V2NbTa2C5 (space group Immm, orthorhombic), (001) facet, 15.3-Å-thick slab; revPBE (remark: doubtful: it includes the strain energy of another functional's geometry); surface energy: 3.35 J/m2
PZT 50/50 (space group R3m, rhombohedral); LDA+U; calculated band gap: 2.66 eV
SrCaSi4 (space group P2/c); r2SCAN; density: 3.059 g/cm³; mean distance to the nearest neighbour: 2.586 Å; lattice constant a: 6.177 Å; lattice constant b: 6.187 Å; lattice constant c: 7.482 Å; β of the conventional cell: 114.3 °; vs experiment: SrCaSi4 (P-3m1): density = 2.93 g/cm³ (directly measured density)
WTiIr2O8 (space group Immm, orthorhombic), (001) facet, 9.8-Å-thick slab; r2SCAN; work function: 5.30 eV
Sn3SSe5 (space group R3, rhombohedral), free-standing 2D crystal, 1 ML; HSE06@PBE; calculated band gap: 1.48 eV; vs experiment: bulk Sn3SSe5 (alloy, P-3m1): optical gap = 1.41 eV (300 K, piezoreflectance)
titanium trisulfide (space group P2_1/m, monoclinic), free-standing 2D crystal, 1 ML; LDA (remark: doubtful: it includes the strain energy of another functional's geometry); formation energy: -1.17 eV/atom
niobium diphosphide (space group C2/m, monoclinic), (100) facet, 3.9-Å-thick slab; rev-vdW-DF2; calculated band gap: 0.00 eV
MoSeTe (space group P-6m2, hexagonal), neutral interstitial fluorine atom (F_{i}), 24 atoms/cell; rev-vdW-DF2 (remark: doubtful: the moment doesn't fit the electron count, so bands are partly filled on this k-mesh); net spin moment of the cell: 0.860 μB; largest spin moment on one atom: 0.157 μB
Sc3InAlN5 (space group Imm2, orthorhombic), (010) facet, 9.0-Å-thick slab; vdW-DF; electron affinity: 2.91 eV
SbP2 (space group P2_1/m, monoclinic), free-standing 2D crystal, N = 2 layers; LDA; cleavage energy: 0.52 J/m2
silica (space group I-4, tetragonal); SevenNet-l3i5 (machine-learned potential); formation energy: -2.80 eV/atom; vs experiment: SiO2 (alpha quartz, P3121): formation enthalpy = -910.94 kJ/mol
θ-CuGa2 (space group P4/mmm); PBE; density of states within about 0.4 eV of the Fermi level: 0.285 states/eV per atom
A15 niobium-germanium; r2SCAN; lattice constant a: 5.145 Å; density: 8.569 g/cm³; mean distance to the nearest neighbour: 2.648 Å; mean distance from Ge to its 12 nearest neighbours: 2.876 Å; vs experiment: a = 5.143 Å (A15, CVD, unirradiated, about 76 at% Nb, X-ray diffraction), density = 8.47 g/cm³ (β-W type, X-ray density)
K2HCl (space group R-3m); PBE; lattice constant a: 4.293 Å; lattice constant c: 21.15 Å
PdPtTe2 (space group P-3m1), (11-20) surface, 6.3 Å film; PBEsol; mean distance to the nearest neighbour: 2.653 Å; distance between the film's outermost nuclei: 4.100 Å; shortest distance between two atoms: 2.641 Å
YScIn2N4 (space group C2/m, monoclinic); PBEsol; lattice constant a: 10.69 Å; lattice constant b: 3.328 Å; lattice constant c: 5.783 Å; density: 6.886 g/cm³; mean distance to the nearest neighbour: 2.290 Å; β of the conventional cell: 100.2 °